Simulation summary

Calculations on the (001) surface of TiGeO4 (P-421m) (11.8 Å film) with rigid-ion Morse (force field) yield a surface energy of 2.4 J/m2.
Calculations on NiSn4 (Ccce) with PBEsol yield a formation energy of -0.2 eV per atom.
With LDA, we obtain for a (001)-oriented surface of Ta₂NbGe₃Si₃ (C2) (20.1 Å slab) (remark: doubtful: it includes the strain energy of another functional's geometry) a surface energy of 2.5 J/m2.
Calculations on a (110)-oriented surface of titanium dioxide(B) (C2/m) (10.7 Å slab) with revPBE yield an E_vac − E_VBM of 7.1 eV. Experiment gives TiO2 (P42/mnm) an ionisation energy of 8 eV ((110) face).
With GFN1-xTB (tight binding), we obtain for Sn3Si (P-4m2) a mean atomic volume of 31 Å³/atom.
Calculations on a (110)-oriented slab of HfRu (thickness ≈ 9 Å, Zr substituted for the outermost Hf) with LDA yield a workfunction of 4.5 eV.
Calculations on B1 hafnium carbide with WC yield a D(E) averaged from about 0.4 eV below to about 0.4 eV above E_F of 0.143 states/eV per atom.
Calculations on a two-dimensional (2D) nanosheet of W₄TeS₇ with HSE06 (remark: doubtful: the step to a band edge, which was taken from another method's bands, may not hold here) yield a calculated band gap E_g of 0.4 eV.
With HSEsol, we obtain for Sn₂GeSi₉ (P31m) a calculated band gap E_g of 0.6 eV.
With PBE, we obtain for a (100)-oriented surface of RbNiFeAs₂ (I-4m2) (5.7 Å slab) (remark: doubtful) a D(E) averaged from about 0.2 eV below to about 0.2 eV above E_F of 0.953 states/eV per atom.
Calculations on CdHgZn₂Se₄ (Pmm2) with PET-MAD-S 1.6 (machine-learned potential) yield a mean atomic volume of 26 Å³/atom.
Calculations on the (110) surface of zinc-blende CdTe (F-43m) (9.3 Å film) with PBE yield a surface energy of 0.2 J/m2.
Calculations on a neutral N vacancy (next to 6 Zr) in ScZr2CN2 (P3m1) (24-atom cell) with PBEsol yield a D(E) averaged from about 0.4 eV below to about 0.4 eV above E_F of 0.221 states/eV per atom.
With r2SCAN+D3(BJ), we obtain for Zr₄Se₃S₅ (P1) a formation energy of -1.7 eV per atom.
With PBE, we obtain for Sb substituting for S in a sheet of HfS2 (12.5% Sb) a workfunction of 5.6 eV.
Calculations on Mo₃S₅Se (Cm) with PBE+D3(BJ) yield a calculated band gap E_g of 0.8 eV.